1. SnSbCl [P3m1, No. 156]: DFT (PBEsol) formation enthalpy -0.18 eV per atom
2. ordered Sn0.1Si0.4Ge0.5 [I-4, No. 82]: PET-MAD-S 1.6 (machine-learned potential) formation enthalpy 0.03 eV per atom
3. PdPtNi6Si8 [Pm, No. 6]: vdW-DF-cx average DOS within approximately ±0.4 eV of the Fermi level 0.271 states/eV per atom
4. rock-salt CsCl [Fm-3m, No. 225]: DFT (r2SCAN) melting point 791.1 K [measured: melting point = 918 K (NaCl type)]
5. ZrPtS2Se2, sheet: HSE06@PBE calculated Eg 1.22 eV
6. MnVNP [Cc], -0.8% biaxial strain in the (001) plane: DFT (PBEsol) unit-cell parameter a 6.449 Å, cell length b 10.04 Å, lattice parameter c 5.288 Å, mass per unit volume 5.856 g cm⁻³, mean nearest-neighbour (NN) spacing 1.987 Å, smallest first-neighbour distance of vanadium 1.975 Å
7. Cu3CTe [Pmmm, No. 47]: SCAN (remark: doubtful: it includes the strain energy of another functional's geometry) formation enthalpy 0.54 eV per atom
8. Ta2O5 [Cmmm]: PBE0@PBE calculated minimum vertical band gap 5.238 eV [measured: Ta2O5 (Amm2): band gap = 4.0 eV (powder, diffuse reflectance)]
9. ordered TiSe0.5Te1.5 [P3m1, No. 156], on the lattice of Mo2SeTe3: DFT (PBEsol) average DOS within approximately ±0.2 eV of the Fermi level 0.759 states/eV per atom
10. ordered Zr0.5Ti0.5VO4 [Cm, No. 8]: DFT (PBE) (remark: doubtful: it includes the strain energy of another functional's geometry) formation enthalpy -2.82 eV per atom
11. hexagonal NbSi2: DFT (PBEsol) average DOS within approximately ±0.2 eV of the Fermi level 0.393 states/eV per atom
12. B2 MgAg: PET-MAD-S 1.6 (machine-learned potential) (remark: without LO-TO splitting) top zone-centre optical mode 206 cm-1